First-principles data

We ran r²SCAN on 4H-SiC in P63mc, No. 186 (initial space group P63mc, form 1) and found that its calculated band gap Eg is 2.61 eV. When it is measured, the band gap is 3.28 eV (4H, p-type).
We ran revPBE on ordered W0.75Mo0.25Se3 in P4, No. 75 (P = 1 GPa) and found that its calculated band gap Eg is 0.26 eV.
We ran GGA-PBEsol on Zr3Cu4Si2 in P-62m, No. 189 (with the lattice vectors of Zr3Cu4Ge2) and found that its calculated band gap Eg is 0.00 eV.
When Ge6SSe2Te3 in C2/m, No. 12 (P = 3 GPa) is calculated with HSE06@PBE (remark: doubtful: the step to a band edge, which was taken from another method's bands, may not hold here), the calculated band gap Eg is 0.45 eV.
We ran GLLB-SC on a sheet of Ga2TeSe and found that its calculated band gap Eg is 2.08 eV.
When C3Si in P-4m2 (-2% biaxial strain in the (001) plane) is calculated with HSE, the calculated band gap Eg is 1.87 eV.
When ordered Hf0.5Zr0.5S1.5Se0.5 in P3m1, No. 156 (+3.6% isotropic strain within the (0001) plane) is calculated with HSE06@PBE, the calculated band gap Eg is 1.73 eV.
When NbFeSb half-Heusler is calculated with GGA-PBEsol, the calculated band gap Eg is 0.53 eV. In experiments on it, the band gap is 0.41 eV (room-temperature FTIR reflectance).
When GaAlNAs in Pmm2, No. 25 (under +1.8% shear between [001] and [100]) is calculated with DFT-LDA, the calculated band gap Eg is 0.00 eV.
We ran HSE06@PBE on K2Zn6O7 in P42/mnm, No. 136 and found that its calculated band gap Eg is 2.57 eV.
We ran DFT-LDA on Sc2In3GaN6 in Cm, No. 8 (+1.2% isotropic strain within the (001) plane) and found that its calculated band gap Eg is 0.93 eV.
We ran SCAN on ordered GaTe0.5S0.5 in P4/mmm, No. 123 (P = 1 GPa) and found that its calculated band gap Eg is 0.00 eV.